{"compound": "B31 nickel monosilicide", "method": "DFT (r2SCAN)", "c33 [GPa]": 250, "c44 [GPa]": 120, "c66 [GPa]": 141}
{"compound": "DyVO4", "space_group": "I41/amd", "experiment": "C66 15 GPa", "method": "vdW-DF-cx", "c33 [GPa]": 319, "c44 [GPa]": 46.5, "c66 [GPa]": 16.6}
{"compound": "hexagonal chromium gallium carbide", "space_group": "P6_3/mmc, no. 194", "method": "rVV10", "c33 [GPa]": 305, "c44 [GPa]": 120, "c66 [GPa]": 110}
{"compound": "C15 Fe2Zr", "method": "revTPSS", "c33 [GPa]": 250, "c44 [GPa]": 96.2, "c66 [GPa]": 96.2}
{"compound": "zinc-blende beryllium telluride", "method": "optB86b-vdW", "c33 [GPa]": 97.0, "c44 [GPa]": 49.8, "c66 [GPa]": 49.8}
{"compound": "cubic lead", "space_group": "Fm-3m, no. 225", "experiment": "C44 14.4 GPa (fcc, single crystal, 298 K)", "method": "MS2", "c33 [GPa]": 58.6, "c44 [GPa]": 20.7, "c66 [GPa]": 20.7}
{"compound": "B2 CoTi", "experiment": "C44 68 GPa (rectangular parallelepiped resonance)", "method": "HSE06+D3", "c33 [GPa]": 303, "c44 [GPa]": 128, "c66 [GPa]": 128}
{"compound": "2H-MoSe2", "space_group": "P63/mmc", "experiment": "C33 54.9 GPa (femtosecond pump-probe), C44 18.8 GPa (single crystal, micro-Brillouin light scattering), C66 71 GPa (single crystal, micro-Brillouin light scattering)", "method": "DFT (PBEsol)", "c33 [GPa]": 28.4, "c44 [GPa]": 13.3, "c66 [GPa]": 70.9}
{"compound": "hübnerite (manganese tungstate)", "method": "LAK", "c33 [GPa]": 267, "c44 [GPa]": 59.9, "c66 [GPa]": 29.1}
{"compound": "RuB2-type osmium diboride", "method": "r2SCAN+rVV10", "c33 [GPa]": 804, "c44 [GPa]": 196, "c66 [GPa]": 209}
{"compound": "monoclinic potassium lead chloride", "space_group": "P2_1/c, no. 14", "method": "r2SCAN+D3", "remark": "it relaxed far from the starting structure", "c33 [GPa]": 41.5, "c44 [GPa]": 13.5, "c66 [GPa]": 17.1}
{"compound": "orthorhombic Mn2BiO5", "space_group": "Pbam, no. 55", "method": "DFT (r2SCAN)", "c33 [GPa]": 289, "c44 [GPa]": 83.1, "c66 [GPa]": 71.4}
{"compound": "wolframite InTaO4", "space_group": "P2/c", "method": "r2SCAN+rVV10", "c33 [GPa]": 316, "c44 [GPa]": 79.2, "c66 [GPa]": 78.7}
{"compound": "orthorhombic Fe2CuS3", "method": "r2SCAN+rVV10", "c33 [GPa]": 112, "c44 [GPa]": 25.3, "c66 [GPa]": 18.6}
{"compound": "zinc-blende cadmium telluride", "space_group": "F-43m, no. 216", "experiment": "C44 20 GPa (single crystal)", "method": "BEEF-vdW", "c33 [GPa]": 42.2, "c44 [GPa]": 16.8, "c66 [GPa]": 16.8}
{"compound": "cubic KTO", "space_group": "Pm-3m, no. 221", "experiment": "C44 107.1 GPa", "method": "SCAN", "c33 [GPa]": 472, "c44 [GPa]": 109, "c66 [GPa]": 109}